| formula | space group | method | result | experiment |
|---|---|---|---|---|
| RbTiOSe | Pmm2 | HSE06 | largest local spin magnetic moment μ<sub>spin</sub> 0.860 μ_B | - |
| marcasite-type FeSe<sub>2</sub> | Pnnm | LDA | volume 15.5 Å3/atom | volume = 16.58 Å³/atom (diffraction) |